First-principles data

The (211) surface of ZrInAl2 intermetallic (space group I4/mmm) was studied in r2SCAN meta-GGA, where its WF equals 4.0 eV.

Within HSE06 hybrid DFT, α-ZnCl2 is found to have a computed bandgap of 5.7 eV.

Fe2AlB2 (space group P4/mbm) was studied in r2SCAN meta-GGA, where its maximum magnetic moment on an individual atom equals 1.57 μ_B, its μ_0M equals 0.79 T, its unsigned degree of spin polarisation at E_F equals 86 % and its magnetic energy difference ΔE = E_other − E_FM (lowest-energy other order) equals 20 meV per magnetic atom. When Fe2AlB2 (Cmmm) is measured, the ordered moment is 1.22 μB (for Fe, 5 K, SQUID saturation magnetization per Fe atom). When FeAl0.5B (alloy, Cmmm) is measured, the saturation moment per atom is 0.488 μB (5 K, SQUID saturation magnetization).

Within r2SCAN meta-GGA, CaMg3O4 (space group R-3m) is found to have a formation enthalpy of -3.0 eV per atom.

barium gallium oxide (Ba4Ga6O13) (space group I-43m) was studied in r2SCAN meta-GGA, where its mean atomic volume equals 19 Å3/atom.

orthorhombic NaTaO3 (space group Pnma) was studied in HSE06 hybrid DFT, where its formation enthalpy equals -2.7 eV per atom. In the lab, it shows a formation enthalpy of -1378 kJ/mol (orthorhombic perovskite, powder, 298 K, oxide melt solution calorimetry with thermochemical cycle).

Within r2SCAN meta-GGA, Ti2BC (space group C2/m) is found to have a computed bandgap of 0.0 eV.

cesium scandium fluoride (CsScF4) (space group Pmmn) was studied in r2SCAN meta-GGA, where its mean atomic volume equals 18 Å3/atom.

Within rev-vdW-DF2, Si15As16P2S15 (space group P1) is found to have a mean atomic volume of 23 Å3/atom.

Within r2SCAN+rVV10, the (10-1) surface of Li4Ca3Si2N6 (space group C2/c) is found to have an IP of 3.3 eV.

CaAgSF (space group Pccm) (start: r²SCAN) was studied in GW (G0W0 from r2SCAN), where its computed bandgap equals 3.2 eV.

MnH4P2O6 (space group C2/c) was studied in r2SCAN+U+rVV10, where its maximum magnetic moment on an individual atom equals 4.29 μ_B, its μ_0M equals 0.00 T and its magnetic energy difference ΔE = E_other − E_FM (lowest-energy other order) equals -1 meV per magnetic atom.

Within r2SCAN meta-GGA, copper iridium oxide (CuIr18O40) (space group Pmm2) is found to have a formation enthalpy of -0.9 eV per atom.

Within HSE06 hybrid DFT, Mg3Hg2Se5 (space group I-4m2) is found to have a computed smallest valence-to-conduction band separation at the same k-point of 1.45 eV and a computed E_g (with SOC) of 1.34 eV.

Cu3ZnInSnO6 (space group C2) was studied in r2SCAN meta-GGA (remark: no self-trapped carrier was found), where its energy gain on self-trapping of an excess electron equals 0.00 eV.

Within r2SCANh, BaCd26OS26 (space group Fm-3m) is found to have a formation enthalpy of -0.8 eV per atom.

The (11-20) surface of Ti6TaRu7 intermetallic (space group R-3) was studied in r2SCAN meta-GGA, where its surface energy per unit area equals 2.9 J/m2.

Within HSE06 hybrid DFT, Ba2LaTaO6 (space group P21/c) is found to have a formation enthalpy of -3.2 eV per atom.

Within r2SCAN meta-GGA, TiSi2N4 (space group P-3m1) is found to have a crystallographic density D_x of 3.64 g/cm³ and a crystal binding energy relative to isolated atoms of 6.06 eV per atom.

Within r2SCAN meta-GGA, the (112) surface of TiV2Ru2 intermetallic (space group I4/mmm) is found to have a WF of 4.1 eV.

Bi4GeS7 (space group P21/m) was studied in a learned potential, on slabs that it relaxed and DFT didn't, where its average surface energy of the equilibrium crystal shape from slabs relaxed with a machine-learned potential rather than DFT equals 0.36 J/m2, its area fraction of the dominant facet family in the Wulff shape (MLIP-relaxed slabs, no DFT relaxation) equals 34 %, its Wulff shape flatness (MLIP-relaxed slabs, no DFT relaxation) equals 1.42, its Wulff shape elongation (MLIP-relaxed slabs, no DFT relaxation) equals 1.16 and its sphericity of the equilibrium crystal shape from slabs relaxed with a machine-learning potential rather than DFT equals 0.87.

ZnAlPS (space group Pca21) was studied in HSE06 hybrid DFT, where its computed smallest valence-to-conduction band separation at the same k-point equals 3.59 eV.

Within r2SCAN meta-GGA, the (010) surface of La2Hg5Ga3 intermetallic (space group Cmmm) is found to have a surface energy per unit area of 0.4 J/m2.

Within derived from a search for surface states (r2SCAN), Zn2GaPN4 (space group Pc) is found to have a surface-to-bulk band gap ratio (semilocal DFT) of 77 %.

Within r2SCAN meta-GGA, potassium yttrium thorium oxide (KYTh2O6) (space group P-3m1) is found to have a formation enthalpy of -3.6 eV per atom.

titanium vanadium arsenide (Ti3V2As3) (space group P6_3/mcm) was studied in r2SCAN+rVV10 (remark: the magnetic order is undecided), where its net magnetic moment μ equals 0.1 μB per atom.

Within r2SCAN meta-GGA, NaLiPtCuSn2 (space group P21/c) is found to have a formation enthalpy of -0.3 eV per atom.

Within HSE06 hybrid DFT, BaGe3O7 (space group P21) is found to have a formation enthalpy of -2.0 eV per atom.

TaRh6In5 intermetallic (space group P2/m) was studied in r2SCAN meta-GGA, where its modulus of rigidity (G) equals 68 GPa and its Young's modulus E equals 180 GPa.

Within the study of a defect (r2SCAN+rVV10, against HSE06's band edges), a H interstitial in GeAs2Te4 (space group R-3m) is found to have a mid-gap defect formation energy in the most favourable chemical-potential limit of 1.64 eV.

yttrium copper magnesium sulfide (YCuMg3S5) (space group Cmcm) was studied in HSE06 hybrid DFT, where its computed bandgap equals 2.5 eV.

Within r2SCAN meta-GGA, Fe4BeSbAs (space group P4/mbm) is found to have a bulk elastic modulus of 107 GPa.